1. Fe1 N4 Si2 Zn1 (No. 4): r2SCAN meta-GGA net magnetic moment μ 0.0 Bohr magnetons per atom
2. Fe3Se4 (C2/m): r2SCAN meta-GGA (remark: the magnetic order is undecided) net magnetic moment μ 0.0 Bohr magnetons per atom; vs expt.: saturation moment per atom 0.09857 μB (experimental value quoted from Adachi 1961)
3. As1 C5 Nb2 Zr4 (No. 194): r2SCAN meta-GGA net magnetic moment μ 0.0 Bohr magnetons per atom
4. Ba2 Mg1 O6 Te1 (No. 166): r2SCAN meta-GGA net magnetic moment μ 0.0 Bohr magnetons per atom
5. Be2 Hf1 N2 (No. 194): r2SCAN meta-GGA net magnetic moment μ 0.0 Bohr magnetons per atom
6. Ba2 Cu3 O6 (No. 90): r2SCAN meta-GGA (remark: the magnetic order is undecided) net magnetic moment μ 0.1 Bohr magnetons per atom
7. Cu3GeTa3O11 (R-3c): r²SCAN+U net magnetic moment μ 0.0 Bohr magnetons per atom
8. Ba4Ag3Si20 (R3c): r2SCAN meta-GGA net magnetic moment μ 0.0 Bohr magnetons per atom